Computed values

Pt-Ni-Cu-Al compound Pt2NiCuAl12 (space group P3m1), at 20 GPa by r2SCAN -> lattice constant a 4.138 Å, length of lattice vector c 14.51 Å, mass density 6.452 g/cm³, ⟨d_NN⟩ 2.386 Å, mean Ni-site bond distance (CN = 8) 2.453 Å
Y2InGaO6 (yttrium indium gallium oxide) (space group P-3m1) by PBEsol (remark: doubtful) -> mean high-frequency relative permittivity 5.020, orientationally averaged refractive index in the long-wavelength limit 2.240
In3P2As (space group P3m1) by PBE+D3(BJ) -> Voigt–Reuss–Hill shear modulus 29.17 GPa, aggregate Young's modulus Y (VRH) 75.46 GPa, elastic modulus C11 106.3 GPa, elastic modulus C12 41.89 GPa, elastic modulus C13 34.19 GPa
Rb3NbO8 (rubidium niobium oxide) (space group I-42m) by r2SCAN -> calculated energy band gap 3.33 eV
ordered Sr0.5Ba0.5H2 (space group P4/mmm) by AM05 -> reciprocal of the direction-averaged inverse hole effective mass 0.322 m0
scacchite (MnCl2) (space group R-3m) by LDA (remark: not the ground state) -> formation enthalpy -1.17 eV/atom [experiment: formation enthalpy -481 kJ/mol (trigonal, 298 K)]
Al2NP (space group Pmc2_1) by r2SCAN -> aggregate shear-wave velocity V_S 5.148 km/s, elastic Debye temperature θ_D 695.8 K
ordered Ga0.4In0.6As (space group R3m) by LDA (remark: doubtful: it includes the strain energy of another functional's geometry) -> formation enthalpy -0.21 eV/atom
ordered Al0.75Ga0.25Bi (space group P-43m), (001)-plane biaxial strain: -0.5% by PBE -> average volume per atom 33.7 Å³ per atom
hexagonal close-packed Lu by WC -> lowest Γ-point phonon frequency excluding acoustic modes (imaginary reported as negative) 74.78 cm^-1
RbBiZr2O6 (rubidium bismuth zirconium oxide) (space group P4/mmm) by optB88-vdW -> calculated energy band gap 1.96 eV
KCsNO8I (space group I-4m2), uniaxial [110] strain of -1.2% by PET-MAD-S 1.6 (machine-learned potential) -> average volume per atom 18.3 Å³ per atom
Ti6TaVC4 (space group Cm), at 9 GPa by r2SCAN -> average volume per atom 12.4 Å³ per atom
ordered InAs0.5Sb0.5 (space group R3m) by PET-OMat-S (machine-learned potential) -> average volume per atom 33.1 Å³ per atom
TaTe4 (tantalum telluride) (space group P4/mcc), (001)-plane biaxial strain: -2.4% by PBEsol -> ε_⊥ (normal to the (001) plane) 0.584 %
α-SnO, (001)-plane biaxial strain: -1% by LDA -> lowest Γ-point phonon frequency excluding acoustic modes (imaginary reported as negative) 116.4 cm^-1
Hg3S2Te (space group C2), P1-ordered, unlike-pair fraction 13% by PBEsol+D3(BJ) -> reciprocal of the direction-averaged inverse hole effective mass 0.824 m0
simple cubic As by LDA -> average volume per atom 19.2 Å³ per atom [experiment: As (R-3m): volume 21.33 Å³/atom (78 K, diffraction)]
VSiC2 (space group P-4m2) by r2SCAN -> net magnetization 0.25 Bohr magnetons per atom
YNbO4 (yttrium niobium oxide) (space group P-4m2), at 5 GPa by WC -> calculated energy band gap 1.64 eV [experiment: YNbO4 (monoclinic fergusonite, C2/c) at ambient pressure: band gap 4.56 eV (powder, 300 K, diffuse reflectance)]
GaCaGeH (space group P3m1), (0001)-plane biaxial strain: +1% by PET-OMAD-S (machine-learned potential) -> average volume per atom 17.1 Å³ per atom [experiment: unstrained GaCaGeH (P3m1): volume 17.90 Å³/atom (diffraction)]
Co-Au-Sn compound CoAuSn8 (space group C222) by r2SCAN -> D(E) averaged from about 0.2 eV below to about 0.2 eV above E_F 0.357 states/eV per atom
Sn2CSi5 (space group Cmm2), at 2 GPa by PBE+D3 -> average volume per atom 20.2 Å³ per atom
SnGeSeS3 (space group P1), uniaxial [001] strain of -1.5% by PBEsol -> strain energy 0.655 meV/atom, uniaxial stress (tension positive) -0.463 GPa